Calculations on Ga3Cd5 [Pmmm, no. 47] ((010) biaxial strain, ε = +3%) with PET-MAD-S 1.6 (machine-learned potential) yield a total energy per atom referenced to zero strain of 6.111 meV/atom and an average in-plane stress (tensile positive) of 1.420 GPa.
With DFT (LDA), we obtain for In6As5Sb [P3m1] (-1.5% biaxial strain in the (11-20) plane) an average volume per atom of 28 Å³/atom.
Calculations on GaBiSe2Te [R3m, no. 160] with PBE+D3(BJ) yield a ρ_calc of 7.047 g cm⁻³, an average nearest-neighbor distance of 2.797 Å, a unit-cell parameter a of 4.047 Å, a length of lattice vector c of 28.12 Å and a mean distance between the bismuth site and the 6 closest atoms of 2.948 Å.
Calculations on Ti8CN7 [Cmmm, no. 65] (+3% equibiaxial strain in (001), other strain components zero) with GFN1-xTB (tight binding) yield a total energy per atom referenced to zero strain of 27.15 meV/atom and an average in-plane stress (tensile positive) of 13.88 GPa.
With DFT-PBEsol, we obtain for Sb2S2Te [I4/mmm, no. 139] a ρ_calc of 5.906 g cm⁻³, an average nearest-neighbor distance of 2.826 Å, a unit-cell parameter a of 4.455 Å, a length of lattice vector c of 12.33 Å and a mean distance between the antimony site and the 5 closest atoms of 2.779 Å.
Calculations on MnCrPGe [Cm, no. 8] ([100] axis strained uniaxially by -1%) with DFT-PBEsol (remark: doubtful) yield a unit-cell parameter a of 5.014 Å, a b-axis lattice constant of 2.930 Å, a length of lattice vector c of 6.735 Å, a ρ_calc of 7.068 g cm⁻³, an average nearest-neighbor distance of 2.317 Å and a shortest Mn nearest-neighbour distance of 2.255 Å.
Calculations on lanthanum scandium oxide [P2/m, no. 10] with DFT-PBE yield a direction-averaged hole mass mh (harmonic mean) of 1.534 m0.
Calculations on FePd [Pm-3m, no. 221] with DFT-PBE (remark: not the ground state) yield an average DOS within approximately ±0.2 eV of the Fermi level of 1.435 states/eV per atom, an average Fermi velocity of 2.785 10⁵ m/s, a spin polarization around the Fermi energy of -83.27 %, an elastic stiffness constant C11 of 117.4 GPa, an elastic stiffness constant C12 of 174.9 GPa and an elastic stiffness constant C44 of 63.95 GPa.
With DFT (LDA), we obtain for hexagonal LaCl3 [P63/m] (-1.6% biaxial strain in the (0001) plane) a calculated electronic band gap of 4.1 eV. When unstrained LaCl3 (P63/m) is measured, the optical gap is 6.53 eV (10 K, luminescence excitation spectrum).
Calculations on Al2Ti4CN [P-3m1, no. 164] ([1-100] axis strained uniaxially by -1.5%) with PET-OMAD-S (machine-learned potential) yield a total energy per atom referenced to zero strain of 2.189 meV/atom and a uniaxial stress (+ tensile, − compressive) of -3.571 GPa.
Calculations on Ni3CoSi4 [R3, no. 146] with PET-OMat-S (machine-learned potential) yield an average volume per atom of 11 Å³/atom.
With DFT-r2SCAN, we obtain for La2Pd3IrPb4 [P4mm] an average DOS within approximately ±0.2 eV of the Fermi level of 0.629 states/eV per atom.
With DFT-PBE, we obtain for vacancy-ordered double perovskite caesium hexachloromolybdate(IV) [Fm-3m, no. 225] an average DOS within approximately ±0.2 eV of the Fermi level of 0.768 states/eV per atom, a spin polarization around the Fermi energy of 100 %, an arithmetic mean of the Voigt and Reuss shear moduli of 3.53 GPa, a VRH Young's modulus of 9.30 GPa, an elastic stiffness constant C11 of 11.45 GPa and an elastic stiffness constant C12 of 6.98 GPa.
Calculations on WNb3TiC5 [R3m, no. 160] with PET-MAD-S 1.6 (machine-learned potential) yield an arithmetic mean of the Voigt and Reuss shear moduli of 149.7 GPa, a VRH Young's modulus of 377.8 GPa, an elastic stiffness constant C11 of 451.1 GPa, an elastic stiffness constant C12 of 151.0 GPa, an elastic stiffness constant C13 of 190.1 GPa and an elastic stiffness constant C33 of 412.6 GPa.
Calculations on NaCl-type lanthanum monoarsenide ((110) biaxial strain, ε = -1%) with PET-MAD-S 1.6 (machine-learned potential) yield an average volume per atom of 29 Å³/atom. Experiment gives unstrained LaAs (Fm-3m) a volume of 28.72 Å³/atom (diffraction).
Calculations on AlGa2InP4 [Amm2, no. 38] ((100) biaxial strain, ε = -2%) with DFT-PBEsol (remark: doubtful) yield a mean electronic dielectric constant ε∞ of 10.13 and a static refractive index n(0) averaged over directions of 3.183.